{"compound": "orthorhombic Ta₃N₅", "method": "DFT-HSE06", "enthalpy of formation [eV/atom]": -1.15, "experiment": "formation enthalpy = -849.8 kJ/mol (powder, high-temperature oxide melt drop solution calorimetry)"}
{"compound": "rocksalt AgF", "space_group": "No. 225", "method": "DFT-r2SCAN", "enthalpy of formation [eV/atom]": -1.14, "experiment": "formation enthalpy = -205 kJ/mol (at 298 K, from a thermochemical table)"}
{"compound": "Mg₃Cd₂O₅", "space_group": "No. 11", "method": "DFT-r2SCAN", "enthalpy of formation [eV/atom]": -2.22}
{"compound": "La₂CuTiO₆", "space_group": "No. 15", "method": "DFT-HSE06", "enthalpy of formation [eV/atom]": -2.90}
{"compound": "Sr₃Tm₂Si₅", "space_group": "No. 11", "method": "DFT-r2SCAN", "enthalpy of formation [eV/atom]": -0.58}
{"compound": "ZnScMoS4", "space_group": "Imma", "method": "DFT-r2SCAN", "enthalpy of formation [eV/atom]": -1.30}
{"compound": "Zn₄PF₅", "space_group": "No. 3", "system": "no spin", "method": "r2SCAN+rVV10", "enthalpy of formation [eV/atom]": -2.00}
{"compound": "TiCr₃B₈", "space_group": "No. 160", "method": "DFT-r2SCAN", "enthalpy of formation [eV/atom]": -0.51}